Computed values

rhombohedral calcium indium arsenide CaIn2As2 [R-3m] by r²SCAN+D4 -> volume 27 Å³/atom
B1 strontium monoxide, biaxial ε∥ = +1.6%, (001) plane by DFT-PBEsol -> volume 17 Å³/atom; vs measured: unstrained SrO (Fm-3m): volume 17.19 Å³/atom (298 K, diffraction)
tetragonal lead cadmium tin antimonide PbCdSn2Sb4 [I-4] by r²SCAN+rVV10 -> volume 37 Å³/atom
Ti2ZrC3 [Immm] by DFT-PBEsol -> volume 11 Å³/atom
tetragonal TiNbZn2 intermetallic [P4/mmm], uniaxially strained by +2% along [100] by PET-MAD-S 1.6 (machine-learned potential) -> volume 15 Å³/atom
monoclinic ordered SrS0.8Se0.2 [C2/m] by DFT (r2SCAN) -> volume 28 Å³/atom
tetragonal Y3Ag intermetallic [P4/mmm] by MACE-MPA-0 (machine-learned potential) -> volume 29 Å³/atom
cubic copper(II) hexafluorotitanate [Fm-3m] by MS1 -> volume 15 Å³/atom
BaSrIrNiO6 [F-43m] by DFT-PBEsol -> volume 12 Å³/atom
rhombohedral hafnium zirconium sulfide HfZr2S6 [R-3] by HSE06+D3 -> volume 23 Å³/atom
rhombohedral HfTiNi3W intermetallic [R3m] by DFT-PBEsol -> volume 14 Å³/atom
Cs2AgBiBr6 [Fm-3m], at 4 GPa by DFT (r2SCAN) -> volume 32 Å³/atom
anti-rutile dititanium nitride, biaxial ε∥ = -1%, (110) plane by DFT (r2SCAN) -> volume 12 Å³/atom; vs measured: unstrained Ti2N (P42/mnm): volume 12.37 Å³/atom (diffraction)
MgLa2TiO6 [C2/m] by MACE-MPA-0 (machine-learned potential) -> volume 12 Å³/atom; vs measured: MgLa2TiO6 (P21/c): volume 12.10 Å³/atom (diffraction)
rhombohedral GaSb3Se4Te2 [R3m] by BEEF-vdW -> volume 30 Å³/atom
monoclinic copper indium rhodium oxide Cu3InRh2O6 [C2/m] by DFT-PBEsol -> volume 12 Å³/atom